Computed values

DFT-PBEsol gives a 2D form of ZnO (zinc oxide) (under an in-plane biaxial strain of +1.5%) an avg. NN distance rNN of 2.019 Å, a distance between the outermost atomic planes of 0.000 Å, a d_min(O–first shell) of 2.019 Å and a longest O–neighbour distance in the first coordination sphere of 2.019 Å.

PBE0@PBE predicts that a sheet of Sn2ZrPtS4Se4 (+1.5% uniaxial strain in its plane, at right angles to a shortest lattice vector) has a calculated minimum direct band gap of 1.804 eV.

DFT-PBEsol predicts that a 2D form of H2FeO2 (under an in-plane biaxial strain of -1%) has a maximum local spin moment of 3.603 Bohr magnetons, an E_strained − E_unstrained of 1.021 meV atom⁻¹ and a mean in-plane stress (σxx + σyy)/2 (negative in compression) of -0.671 N/m.

PET-OMat-S (machine-learned potential) predicts that CoNi3Ge2Si2 (Pm) (under uniaxial strain of +1.5% in the [010] direction) has an atomic volume of 13 A^3/atom.

PET-MAD-S 1.6 (machine-learned potential) predicts that Sr2ZrTiO6 (strontium zirconium titanium oxide) (P4/mmm) has an atomic volume of 13 A^3/atom.

PBE0@PBE gives W2Se3Te (P3m1) (under an applied pressure of 4 GPa) a calculated electronic band gap of 1.6 eV.

r²SCAN+rVV10 predicts that hcp Pd (P63/mmc) (remark: doubtful) has a density of states at the Fermi energy of 2.233 states/eV per atom.

DFT-HSE06 predicts that WMoO4 (tungsten molybdenum oxide) (P-6m2) (under uniaxial strain of -0.5% in the [1-100] direction) has a calculated minimum direct band gap of 2.055 eV.

DFT-PBEsol predicts that the Nb-W-Mo compound NbW2Mo (P2/m) (ε_biax = +1% in the (001) plane) has an atomic volume of 16 A^3/atom.

HSE03 predicts that BaSr2Ti3O9 (barium strontium titanium oxide) (P4/mmm) (ε_biax = +0.8% in the (001) plane) has a calculated electronic band gap of 2.9 eV.

DFT-PBE gives HfMo2N3 (P-6m2) (+2.4% biaxial strain in the (0001) plane) a density of states within about 0.4 eV of the Fermi energy of 0.443 states/eV per atom.

DFT-PBEsol predicts that ScGaO3 (scandium gallium oxide) (C2/m) (under +3.38% shear between [001] and [010]) has an electron band mass of 0.43 m_e.

DFT-PBEsol gives Al5N2Sb2As (C2) (in the Ga5N2Sb2As lattice) an avg. NN distance rNN of 2.144 Å and an average distance from the Al site to its first coordination shell of 1.980 Å.

DFT-PBEsol gives PbAl2ZrO6 (lead aluminum zirconium oxide) (P4/mmm) (under an applied pressure of 16 GPa) an atomic volume of 10 A^3/atom.

DFT-r2SCAN predicts that PbCuSe2 (lead copper selenide) (P4/mmm) has an E_form of -0.1 eV atom⁻¹.

DFT-PBEsol gives PtAu (Imma) an atomic volume of 16 A^3/atom.

r²SCAN+SOC predicts that Ti3AlGe (titanium aluminum germanide) (Pm-3m) has a calculated electronic band gap of 0.0 eV.

DFT-r2SCAN predicts that ScInGa2O6 (scandium indium gallium oxide) (R3) (ε_biax = -0.75% in the (0001) plane) (remark: doubtful) has a hole eff. mass (directional harmonic avg.) of 1.911 m_e.

DFT-PBE gives ZnSiO3 (Cm) a volumetric mass density of 4.262 g/cm³, an avg. NN distance rNN of 1.751 Å, a lattice parameter along the a axis of 13.63 Å, a lattice constant b of 2.784 Å, a lattice parameter c of 5.931 Å and a conventional unit-cell parameter β of 101.7 deg. As measured, ZnSiO3 (ilmenite, R-3) has a density of 5.253 g/cm³ (X-ray density, powder X-ray diffraction).

DFT (LDA) gives Mg2Si (Fm-3m) an E_form of -0.2 eV atom⁻¹. In experiments on it, the formation enthalpy is -0.2197 eV/atom (cubic).

DFT-r2SCAN gives B4N3P (Cm) (ε_biax = +1.5% in the (001) plane) an atomic volume of 8 A^3/atom.

DFT-PBEsol gives Li3PS4 (I-42m) (-1% uniaxial strain along [110]) (remark: doubtful) an electron band mass of 1.11 m_e.

GW (G₀W₀@PBE) predicts that rocksalt CaTe (under uniaxial strain of -2% in the [001] direction) has a calculated electronic band gap of 2.7 eV. When unstrained CaTe (Fm-3m) is measured, the optical gap is 4.1 eV.

DFT (LDA) predicts that Zr3Ge3N8 (R3) (ε_biax = +1% in the (0001) plane) has a calculated electronic band gap of 2.1 eV.

DFT-PBEsol predicts that In6P5As (Cm) (under uniaxial strain of +2% in the [001] direction) has an atomic volume of 26 A^3/atom.

DFT-PBE gives the Al-V compound AlV (P-6m2) (ε_biax = +1.5% in the (0001) plane) a density of states within about 0.2 eV of the Fermi energy of 0.716 states/eV per atom, an E_strained − E_unstrained of 6.464 meV atom⁻¹ and an average in-plane stress (tensile positive) of 4.561 GPa.

SevenNet-l3i5 (machine-learned potential) gives Hf3W3Al2C4 (hafnium tungsten aluminum carbide) (P3m1) a K0 of 169 GPa.

PET-OMat-S (machine-learned potential) gives Au2BrI (R3m) (remark: without LO-TO splitting) a highest phonon wavenumber at q = 0 (without LO–TO splitting) of 140 cm^-1.

vdW-DF-cx predicts that Cu2ZnTiS4 (copper zinc titanium sulfide) (I-42m) has a second-order elastic constant C33 of 97.78 GPa and a second-order elastic constant C44 of 19.75 GPa.

PBE0@PBE gives WMoO6 (tungsten molybdenum oxide) (Pm) (under uniaxial strain of +2.4% in the [010] direction, other dimensions fixed) a calculated minimum direct band gap of 4.489 eV.

PET-OMat-S (machine-learned potential) predicts that KAg2BN2 (I4/mmm) has an E_form of 0.0 eV atom⁻¹.

SevenNet-0+D3(BJ) (machine-learned potential) gives AgInAsCl (I212121) (-1.5% biaxial strain in (001), no Poisson relaxation) (remark: doubtful: it relaxed to a cell whose proportions differ from the given one's by over 8%) an E_strained − E_unstrained of 3.929 meV atom⁻¹ and an average in-plane stress (tensile positive) of -1.585 GPa.